Simulation summary

Calculations on cubic tristrontium tungstate (space group #225) (at 3 GPa) with B3LYP yield a theoretical band gap Eg of 4.59 eV.

Calculations on cubic Ba4AsS3 (space group #221) with GGA-PBEsol yield a bulk modulus K of 43 GPa.

With LDA, we obtain for orthorhombic Au6InGe (space group #69) an electronic DOS in a window of about ±0.4 eV centered on the Fermi energy of 0.307 states/eV per atom.

With AM05, we obtain for A15 trichromium silicide (+1% biaxial strain in the (001) plane) a mean atomic volume of 11.2 Å3/atom. Measurements on unstrained Cr3Si (Pm-3n) find a volume of 11.81 Å³/atom (diffraction).

Calculations on Y2Pt2In (space group P4/mbm) (-1.5% biaxial strain in the (001) plane) with SevenNet-l3i5 (machine-learned potential) yield a mean atomic volume of 22.3 Å3/atom.

Calculations on rhombohedral CS14 (space group #166) with HSE06+D3 yield a theoretical direct gap Eg,dir of 3.773 eV.

With r²SCAN, we obtain for hexagonal NiAuPd3Ga (space group #187) an E_form of -0.17 eV per atom.

With LDA, we obtain for tetragonal Lu3O4I (space group #123) a me* of 0.82 mₑ.

With LDA, we obtain for orthorhombic NiAg3Cu4 (space group #25) (remark: doubtful: it includes the strain energy of another functional's geometry) an E_form of 0.12 eV per atom.

Calculations on Sc3Cu2Li (space group P4/mmm) (on the lattice of Sc3Cu2Zn) with PET-OMAD-S (machine-learned potential) yield a bulk modulus K of 68 GPa.

With HSE12s, we obtain for GdScCu4 (space group Pmma) (remark: doubtful: it includes the strain energy of another functional's geometry) a ΔE relative to the Pmna configuration of -8.838 meV/atom.

Calculations on hexagonal EuMg5 (space group #191) with GGA-PBEsol yield a length of lattice vector a of 6.044 Å, a c lattice constant of 4.984 Å, a mass density of 2.881 g/cm³, a ⟨dNN⟩ of 3.107 Å and a shortest Mg–X distance (X any atom) of 3.022 Å. In experiments on EuMg5 (P63/mmc), the density is 2.7 g/cm³ (X-ray density, X-ray diffraction).